Calculated properties

When MoPdGe (P-62m) is calculated with MACE-MPA-0 (machine-learned potential) (remark: doubtful: it relaxed to a cell whose proportions differ from the given one's by over 8%), the average volume per atom is 14.9 Å3/atom.
When 21R-carborundum (ε = +4.5% along [1-100], all other strain components zero) is calculated with GFN1-xTB (tight binding), the directionally averaged hole effective mass (harmonic mean) is 0.848 m₀. Measurements on unstrained SiC (6H, P63mc) find a hole mass of 1 m_e (single overall value).
When Ga3Al2P4As (Cm) (+3% uniaxial strain along [001], other dimensions held) is calculated with GFN1-xTB (tight binding), the strain energy is 7.750 meV per atom and the uniaxial stress σ (positive in tension) is 3.626 GPa.
We ran PET-OMat-S (machine-learned potential) on TaCrP8 (C2) (+2% isotropic strain within the (001) plane) and found that its average volume per atom is 16.5 Å3/atom.
We ran GGA-PBEsol on BaCaHf2O6 (Pmm2) and found that its average volume per atom is 14.1 Å3/atom.
We ran PET-MAD-S 1.6 (machine-learned potential) on In2Al2BN5 (R3m) and found that its formation enthalpy is -0.57 eV atom⁻¹.
We ran PBEsol+D3 on MgCdZnS3 (P3m1) and found that its calculated min. direct gap is 1.873 eV.
We ran r²SCAN on HfZrVN3 (I4mm) and found that its calculated electronic band gap is 0.00 eV.
When chromium diselenide (Fd-3m) is calculated with rev-vdW-DF2, the formation enthalpy is -0.41 eV atom⁻¹.
When a 2D slab of HfZrS4 (uniaxially strained by +2.4% along a shortest lattice vector, transverse dimensions unchanged) is calculated with HSE06@PBE, the electron affinity χ is 4.79 eV.
We ran HSE03 on ZrOSe (F-43m) and found that its calculated min. direct gap is 2.157 eV.
When Au2ZnSiS4 (I-42m) is calculated with PET-OMAD-S (machine-learned potential), the average volume per atom is 20.0 Å3/atom.
We ran optB88-vdW on BiPbAsI2 (P-6m2) and found that its softest optical mode frequency at q = 0 (negative if unstable) is -49.87 cm^-1.
When HfTi2ZrN4 (P3m1) (at 4.5 GPa) is calculated with GGA-PBE, the density of states within about 0.2 eV of the Fermi energy is 0.336 states/eV per atom.
When In3Al4P4As3 (R3m) is calculated with MACE-MPA-0 (machine-learned potential), the softest optical mode frequency at q = 0 (negative if unstable) is 32.70 cm^-1.
We ran PW91 on copper chromium disulfide (R3m) and found that its maximum site-projected spin moment is 2.900 μB. Experimentally, it has an ordered moment of 2.37 μB (for Cr, by neutron diffraction).
We ran LDA on Ag2GaVTe4 (I-4) (uniaxially strained by +2% along [001]) and found that its maximum site-projected spin moment is 1.789 μB, its strain energy is 0.882 meV per atom and its uniaxial stress σ (positive in tension) is 0.510 GPa.
We ran PBE+D3(BJ) on CaSe2 (I4/mmm) (uniaxially strained by +2% along [001]) and found that its average volume per atom is 25.6 Å3/atom.
We ran MACE-MPA-0 (machine-learned potential) on NbRu2IrO8 (Imm2) (at 10 GPa) and found that its average volume per atom is 10.9 Å3/atom.
We ran MACE-MPA-0 (machine-learned potential) on NiAs-type zirconium monotelluride and found that its average volume per atom is 24.0 Å3/atom. In the lab, it shows a volume of 22.49 Å³/atom (diffraction).
We ran PET-OMAD-S (machine-learned potential) on AlB2P2As (I-4m2) and found that its softest optical mode frequency at q = 0 (negative if unstable) is 144.6 cm^-1.
We ran vdW-DF on wurtzite magnesium monoxide (-1.5% isotropic strain within the (11-20) plane) and found that its softest optical mode frequency at q = 0 (negative if unstable) is 189.7 cm^-1.
When InGaTe2 (C2/m) is calculated with GGA-PBE (remark: doubtful: it relaxed to a cell whose proportions differ from the given one's by over 8%), the density of states within about 0.2 eV of the Fermi energy is 0.458 states/eV per atom and the mean Fermi velocity ⟨vF⟩ is 8.215 10⁵ m/s.
We ran LDA on Pb2ZrHfO6 (P4/mmm) and found that its mass per unit volume is 9.426 g/cm3, its mean nearest-neighbour (NN) spacing is 2.212 angstrom, its lattice parameter a is 4.095 angstrom, its unit cell dimension c is 8.193 angstrom and its mean Hf-site bond distance (CN = 6) is 2.043 angstrom.
When GaAlS3 (Cm) is calculated with GGA-PBE, the calculated electronic band gap is 1.35 eV.
We ran vdW-DF-cx on h-BN (P63/mmc) (+2% uniaxial strain along [1-100], other dimensions held) and found that its softest optical mode frequency at q = 0 (negative if unstable) is 61.06 cm^-1.
When GeBiSbSe4 (I-4m2) is calculated with GGA-PBEsol, the average volume per atom is 26.3 Å3/atom.
When Ge2BiGaTe5 (P3m1) (-1.5% biaxial strain in the (0001) plane) is calculated with LDA, the strain energy is 3.283 meV per atom and the mean in-plane normal stress in the tension-positive convention is -1.268 GPa.
When CdPbSSe (R3m) is calculated with GGA-PBE, the calculated min. direct gap is 0.956 eV.
We ran PBE+D3(BJ) on AgAl5S8 (F-43m) (at 6 GPa) and found that its average volume per atom is 17.2 Å3/atom.
When monoclinic InGaO3 (C2/m) (+0.8% biaxial strain in the (001) plane) is calculated with LDA, the calculated electronic band gap is 1.37 eV. Experiment gives unstrained InGaO3 (β-Ga2O3 type, C2/m) a band gap of 3.3 eV (approximate).
When Ge3N4 (I-43d) (at 15 GPa) is calculated with GGA-PBEsol, the electron band mass is 0.25 m₀.